With HSEsol, we obtain for AuLi3S2 (space group Ibam, no. 72) a calculated band gap of 2.58 eV.

Calculations on hexagonal BaH2 with r²SCAN yield a volume of 17.1 Å³ per atom. When BaH2 (Pnma) is measured, the volume is 18.54 Å³/atom (diffraction).

With r2SCAN+U, we obtain for cubic VSrO3 (space group Pm-3m, no. 221) a largest atomic moment of 0.87 μB, a magnetisation of 0.21 T, a size of the spin polarisation at Fermi level of 100 % and a lead of parallel spins over the best other order of 5.8 meV per magnetic atom.

With r²SCAN, we obtain for PbGe2O6 (space group P312, no. 149) a bulk modulus of 213 GPa.

Calculations on ordered MgSe0.2S0.8 (space group R-3m, no. 166) with r2SCANh yield a net moment of 0.00 μB per atom.

With HSE06, we obtain for Ra2ScNbO6 (space group I4/mmm) a calculated band gap of 4.20 eV.

Calculations on MgIrAs (space group P4/nmm) with r²SCAN yield an energy of formation of -0.41 eV per atom.

With r²SCAN, we obtain for MoAl2O6 (space group P4_2/mnm, no. 136) a density of 4.73 g/cm³, an energy above competing phases of 60 meV/atom and a cohesive energy of 6.03 eV/atom.

Calculations on GaMg2BiS5 (space group P3m1, no. 156) with a fit to the RPA's screening (on r2SCAN's bands) yield an inverse range of the screening of 1.23 Å⁻¹.

With r2SCAN+rVV10, we obtain for CoMg2H5 (space group I4mm, no. 107) a density of 2.95 g/cm³, an energy above competing phases of 12 meV/atom and a cohesive energy of 2.84 eV/atom. Experimentally, CoMg2H5 (P4/nmm) has a density of 2.882 g/cm³.

With r2SCAN+rVV10, we obtain for Hf2LuCsO6 (space group P-3m1, no. 164) an energy of formation of -3.44 eV per atom.

Calculations on AlZr2Si2 (space group P4/mbm, no. 127) with PBE yield a volume of 17.3 Å³ per atom.

With r2SCAN+U, we obtain for double perovskite FeCa2SbO6 a volume of 11.7 Å³ per atom.

Calculations on Ta2VO6 (space group P42/mnm) with HSE06 yield a largest atomic moment of 2.18 μB and a magnetisation of 0.00 T.

With r2SCAN+U, we obtain for Fe2Pb4O7 (space group C2/m, no. 12) a density of 8.58 g/cm³ and an energy above competing phases of 95 meV/atom.

With r²SCAN, we obtain for MoTi2Si2 (space group P4/mbm, no. 127) a density of 5.58 g/cm³, an energy above competing phases of -24 meV/atom, a cohesive energy of 5.62 eV/atom and a states at Fermi level of 0.33 per eV per atom.

Calculations on W2EuKO6 (space group Fm-3m, no. 225) with r²SCAN yield a density of 8.83 g/cm³, an energy above competing phases of 85 meV/atom, a cohesive energy of 6.06 eV/atom and a states at Fermi level of 0.26 per eV per atom.

Calculations on GaZn2PN4 (space group I-4, no. 82) with r2SCANh yield a calculated band gap of 3.72 eV.

Calculations on CrFe2NaS4 (space group P3m1, no. 156) with r²SCAN yield a largest atomic moment of 3.10 μB and a magnetisation of 0.00 T.

With HSE06, we obtain for rhombohedral LaOF a calculated least direct gap of 5.87 eV.

With r²SCAN, we obtain for K2Ta3Se9 (space group Cm) (no spin) a density of 5.49 g/cm³, a cohesive energy of 4.35 eV/atom and a states at Fermi level of 0.227 per eV per atom.

Calculations on double perovskite TaInBa2O6 with r2SCANh yield a calculated band gap of 5.71 eV.

Calculations on HfCs2Te3 (space group C2/c, no. 15) (NM calculation) with PBE yield a volume of 46.7 Å³ per atom.

Calculations on AuFeK2I6 (space group P2_1/c, no. 14) with r2SCAN+rVV10 yield an energy of formation of -0.75 eV per atom.